DFT results

Measurements on CaF2 (Fm-3m) find a band gap of 12.6 eV. HSE06 hybrid DFT predicts that calcium difluoride (CaF2) (space group Fm-3m) has a calculated band gap of 9.31 eV.

HSE06 hybrid DFT predicts that Al3PAsSb (space group C222_1) (external pressure of 3 GPa) has a calculated band gap of 1.79 eV.

HSEsol gives HfCu2 (space group P6/mmm) (under biaxial strain of +2.25% in the (0001) plane, other dimensions fixed) a calculated band gap of 0.00 eV.

B3LYP gives SrLi6F8 (space group R-3) a calculated band gap of 10.09 eV.

WC predicts that Sr6GeO8 (space group Fm-3m) has a calculated band gap of 1.72 eV.

r2SCAN meta-GGA gives Sr2SbCl (space group R-3m) a calculated band gap of 1.35 eV.

HSE06 hybrid DFT predicts that Mg3Pd2Ag3 (space group P-62m) has a calculated band gap of 0.00 eV.

Experimentally, RbYS2 (R-3m) has a band gap of 4.04 eV (doped, band edge in photoluminescence excitation). r²SCAN-L gives RbYS2 (space group P63/mmc) (+0.75% biaxial strain in the (10-10) plane) a calculated band gap of 2.58 eV.

HISS gives GeSn2 (space group P3m1) a calculated band gap of 0.00 eV.

DFT (PBEsol) predicts that Mo3In (space group P4/mmm) (on the lattice of Ta3In) has a calculated band gap of 0.00 eV.

HSE06 hybrid DFT gives SrMgZn2F8 (space group Cmmm) (+1.6% equibiaxial strain in (001)) a calculated band gap of 7.24 eV.

HSE06 hybrid DFT predicts that AlBNP (space group Pmm2) (-1% equibiaxial strain in (010)) has a calculated band gap of 0.00 eV.

HSE12s predicts that Ti2Fe (space group Cmcm) has a calculated band gap of 0.00 eV.

As measured, Si (diamond structure, Fd-3m) at ambient pressure has a band gap of 1.1 eV (0 K). rSCAN predicts that Si (space group P21/m) (at 8 GPa) has a calculated band gap of 0.30 eV.

HSE06 hybrid DFT gives MgCd3SeTe3 (space group R3m) a calculated band gap of 1.63 eV.

In the lab, ZnTe (cubic, F-43m) shows a band gap of 2.25 eV (300 K). HSE12s predicts that zinc telluride (ZnTe) (space group P6_3/mmc) has a calculated band gap of 0.00 eV.